DFT results

formula & space group & system & experimental value & method & remark & result \\
\hline
ZnS & P3m1 & +2% biaxial strain in the (10-10) plane, other dimensions held & unstrained ZnS (F-43m): highest zone-centre phonon = 278 cm⁻¹ (at 16 K, by Raman scattering) & DFT (r2SCAN) & without LO-TO splitting & highest-frequency Γ mode without LO–TO splitting 326 cm-1 \\
ordered Sr0.5Ca0.5Te & P4/mmm & - & - & DFT-PBEsol & - & lowest zone-center optical phonon frequency (negative if imaginary) 48.84 cm-1; isotropic average of the lattice thermal conductivity tensor at 300 K 6.775 W m-1 K-1; lattice contribution to the thermal conductivity normal to the c axis at 300 K 6.871 W m-1 K-1; c-axis component of the lattice thermal conductivity tensor at 300 K 6.585 W m-1 K-1; average lattice thermal conductivity of the isotopically pure crystal at 300 K 6.916 W m-1 K-1 \\
MgBe2SeS2 & Cc & uniaxial strain ε = +2.4% along [001] & - & r²SCAN+D4 & - & volume per atom 18 Å³/atom \\
Rb2AuF5 & P4/mmm & - & - & MGGAC & - & calculated VBM–CBM gap 1.0 eV \\